How well do first-principles methods describe rhombohedral Sb2Te3?

### Formation energy
| source | value | notes |
|---|---|---|
| measured | -56.5 kJ/mol, or -0.117 eV/atom | formation enthalpy, rhombohedral, 298 K |
| measured | -58.9 kJ/mol, or -0.122 eV per atom | formation enthalpy, at 298 K, by electromotive force measurements |
| measured | -13.9 kcal/mol, or -0.121 eV/atom | formation enthalpy, 298 K, EMF |
| vdW-DF3-opt2 | -0.117 eV/atom | calculated |
| GGA-PBEsol | -0.121 eV/atom | calculated |
| r²SCANh | -0.124 eV/atom | calculated |
| r²SCAN+D4 | -0.131 eV/atom | calculated |
| GGA-PBE | -0.127 eV/atom | calculated |
| PET-OMat (a learned potential that was trained on PBE), at its own relaxed structure and not DFT's | -0.137 eV/atom | calculated |
| HSE | -0.123 eV/atom | calculated |
| LDA | -0.117 eV/atom | calculated |
| r²SCAN0 | -0.109 eV/atom | calculated |
| optB86b-vdW | -0.119 eV/atom | calculated |
| MS2 | -0.112 eV/atom | calculated |
| HSEsol | -0.125 eV/atom | calculated |
| RPA, on the r²SCAN+rVV10 structure | -0.11 eV/atom | calculated |
| PBE0 | -0.116 eV/atom | calculated |

### Lattice constant c
| source | value | notes |
|---|---|---|
| measured | 30.4 Å | tellurantimony, tellurobismuthite type |
| measured | 30.363 Å | rhombohedral tetradymite, 300 K, hexagonal setting, powder XRD |
| measured | 30.3 Å | tetradymite, 298 K |
| HSE | 32.39 Å | calculated |
| LDA | 29.53 Å | calculated |
| GGA-PBE | 31.76 Å | calculated |
| r²SCAN-L | 32.37 Å | calculated |
| GGA-PBEsol | 29.87 Å | calculated |
| rVV10 | 30.81 Å | calculated |
| r²SCAN+D4 | 31.2 Å | calculated |
| r²SCANh | 32.2 Å | calculated |
| rev-vdW-DF2 | 30.38 Å | calculated |
| r²SCAN | 32.36 Å | calculated |
| HSEsol | 30.53 Å | calculated |
| PBE0 | 32.46 Å | calculated |
| vdW-DF3-opt2 | 30.26 Å | calculated |
| HSE06+D3 | 30.62 Å | calculated |

### Cohesive energy
| source | value | notes |
|---|---|---|
| measured | 2.53 eV per atom | heats of formation |
| RPA, on the r²SCAN+rVV10 structure | 2.54 eV/atom | calculated |
| AFQMC, on the r²SCAN+rVV10 structure | 2.71 eV/atom | calculated |
| r²SCAN+rVV10 | 2.75 eV/atom | calculated |
| GGA-PBE | 2.66 eV/atom | calculated |
| r²SCAN | 2.51 eV/atom | calculated |